Measurements on Al1 O3 Sc1 (GdFeO3-type perovskite, Pnma) find a bulk modulus of 218 GPa (isothermal, from high-pressure compression). MACE-MPA-0 (machine-learned potential) gives Al1 O3 Sc1 [P3m1, no. 156] an incompressibility of 87 GPa.
In the lab, Ag2HgI4 (I-4) shows a band gap of 2.45 eV (nanostructure, diffuse reflectance). GFN1-xTB (tight binding) predicts that tetragonal Ag$_2$HgI$_4$ (biaxially strained by +1.2% in the (001) plane) has a calculated smallest direct gap of 3.223 eV.
r²SCAN predicts that Al1 Ga2 N4 Y1 [I$\bar{4}$, no. 82] (uniaxial strain ε = +1.6% along [001]) has a mean atomic volume of 12.7 Å3/atom.
LDA predicts that a sheet of Nb2SeTe3 has an E$_{vac}$ − E$_F$ of 5.30 eV.
GGA-PBE predicts that TiHfSi4 [F222] (on the lattice of TiTaSi4) has a mean NN distance of 2.552 Å and a mean bond length between the Hf site and its 10 nearest neighbours of 2.701 Å.
MACE-MPA-0 (machine-learned potential) predicts that ordered Na$_{0.5}$Li$_{0.5}$TaO$_3$ [R3, no. 146] (uniaxial strain ε = +3% along [1$\bar{1}$00]) has an E(ε) − E(0) of 5.296 meV/atom and a σ (uniaxial, tension positive) of 4.542 GPa.
HSE06@PBE predicts that As2 B3 Sb1 [P3m1, no. 156] (uniaxial strain ε = -1.6% along [0001]) has a calculated smallest direct gap of 2.193 eV.
GGA-PBEsol predicts that Pt1 Ti1 [Pm$\bar{3}$m, no. 221] (lattice parameters set to CoTi values) has a mean NN distance of 2.540 Å and a mean bond length between the Pt site and its 8 nearest neighbours of 2.540 Å.
vdW-DF-C09 predicts that MgZnO2 [P3m1] (P3m1 order with 17% unlike pairs) (remark: doubtful: it includes the strain energy of another functional's geometry) has an energy difference ΔE with respect to the P3m1 arrangement having 33% dissimilar-atom pairs of 2.573 meV/atom.
PET-OMAD-S (machine-learned potential) gives Be12Ta [I4/mmm] a mean atomic volume of 8.5 Å3/atom.
GGA-PBEsol gives Al1 Ni1 Y1 [P$\bar{6}$2m, no. 189] a density of states within about 0.2 eV of the Fermi energy of 0.791 states/eV per atom.
r²SCAN predicts that AlB3N4 [Imm2] (at 4 GPa) (remark: doubtful) has a reciprocal of the direction-averaged inverse hole effective mass of 1.130 m0.
In the lab, P1 Ti1 (P63/mmc) shows a formation enthalpy of -283 kJ/mol, or -1.47 eV/atom (hexagonal, 298 K). GGA-PBE gives P1 Ti1 [P6$_3$/mmc, no. 194] (remark: doubtful: it includes the strain energy of another functional's geometry) a ΔH$_f$ of -1.10 eV atom⁻¹.
r²SCAN gives Ca1 In1 [Pm$\bar{3}$m, no. 221] (uniaxial strain ε = +1% along [111]) a mean atomic volume of 28.7 Å3/atom.
PBE+D4 predicts that LiCu7O4 [C2/m] has a m$_e$* of 2.67 m0.
GGA-PBEsol predicts that ordered Cs$_{0.5}$K$_{0.5}$PbI$_3$ [P4/mmm, no. 123] has a m$_e$* of 0.15 m0.